First-principles data

Q: What does optB88-vdW give for LaNiSb [P6$_{3}$/mmc, no. 194]?
A: The average volume per atom is 24 Å3/atom.

Q: What does r²SCAN+D3(BJ) give for H$_{2}$As$_{2}$ZrO$_{6}$ [P-3m1, no. 164]?
A: The average volume per atom is 13 Å3/atom.

Task: estimate the SevenNet-0 (machine-learned potential) result for Ca$_{2}$MnO$_{3}$ [Immm, no. 71].
Answer: average volume per atom 13 Å3/atom

Q: What does r²SCAN+D3(BJ) give for RhCuTe$_{4}$ [P2/m, no. 10] (uniaxially strained by +0.8% along [100])?
A: The average volume per atom is 25 Å3/atom.

Task: estimate the rMS-RPBEl result for WPt$_{3}$ [I4/mmm, no. 139].
Answer: average volume per atom 15 Å3/atom

Q: What does DFT (PBEsol) give for YGaO$_{2}$S [P4mm, no. 99]?
A: The average volume per atom is 15 Å3/atom.

Q: What does HSE06 hybrid DFT give for Sn$_{3}$Ge$_{2}$Si [I-4m2, no. 119]?
A: The average volume per atom is 28 Å3/atom.

Task: estimate the r2SCAN meta-GGA result for ordered LuTa$_{0.5}$Nb$_{0.5}$O$_{4}$ [I-4, no. 82].
Answer: average volume per atom 12 Å3/atom

Task: estimate the r²SCAN+rVV10 result for ordered GeS$_{0.25}$Se$_{1.75}$ [P3m1, no. 156].
Answer: average volume per atom 23 Å3/atom

Q: What does PET-MAD-S 1.6+D3(BJ) (machine-learned potential) give for SbS2 [C2/m]?
A: The average volume per atom is 25 Å3/atom.

Task: estimate the DFT (PBEsol) result for W$_{2}$Ti [Cmmm, no. 65].
Answer: average volume per atom 16 Å3/atom

Q: What does HSE06 hybrid DFT give for Ga$_{3}$Al$_{2}$N$_{4}$Sb [R3m, no. 160]?
A: The average volume per atom is 14 Å3/atom.

Task: estimate the r2SCAN meta-GGA result for L10 PdCu [P4/mmm, no. 123].
Answer: average volume per atom 13 Å3/atom
In the lab, PdCu (Pm-3m) shows a volume of 13.34 Å³/atom (diffraction).

Q: What does PET-OMat-S (machine-learned potential) give for Pd$_{5}$Ge [C2/m, no. 12]?
A: The average volume per atom is 15 Å3/atom.

Task: estimate the HSE06 hybrid DFT result for GeSn$_{4}$C [Cm, no. 8] (P = 4.5 GPa).
Answer: average volume per atom 24 Å3/atom

Q: What does DFT (PBEsol) give for GdScO$_{2}$ [R-3m, no. 166] (P = 4 GPa)?
A: The average volume per atom is 16 Å3/atom.

Task: estimate the DFT (PBEsol) result for ordered Ta$_{0.5}$Nb$_{0.5}$Te [P-62m, no. 189].
Answer: average volume per atom 21 Å3/atom

Task: estimate the PET-OMAD-S (machine-learned potential) result for Ba$_{3}$Mg$_{2}$ [P-3m1, no. 164].
Answer: average volume per atom 46 Å3/atom

Task: estimate the r²SCAN+rVV10 result for AlPSiS [P3m1, no. 156].
Answer: average volume per atom 21 Å3/atom

Q: What does GAM give for ordered Cd$_{0.8}$Zn$_{0.2}$S$_{0.8}$Te$_{0.2}$ [Imm2, no. 44]?
A: The average volume per atom is 28 Å3/atom.

Q: What does r2SCAN meta-GGA give for Ta2Co3Cu [R-3m] (remark: doubtful: the cells may be in different spin or electronic states, so their differences needn't come from the stated change)?
A: The average volume per atom is 13 Å3/atom.

Q: What does r2SCAN meta-GGA give for VPt$_{3}$ [Pm-3m, no. 221] (uniaxially strained by +3% along [001])?
A: The average volume per atom is 15 Å3/atom.
In experiments on unstrained VPt3 (Pm-3m), the volume is 14.49 Å³/atom (diffraction).

Task: estimate the DFT (PBEsol) result for Ca$_{2}$La$_{4}$Sn$_{2}$AsN [I4/mmm, no. 139].
Answer: average volume per atom 29 Å3/atom

Task: estimate the DFT-LDA result for NO$_{2}$ [P-1, no. 2] (P = 8 GPa).
Answer: average volume per atom 9 Å3/atom
In the lab, NO2 (P21/c) at ambient pressure shows a volume of 13.54 Å³/atom (228 K, diffraction).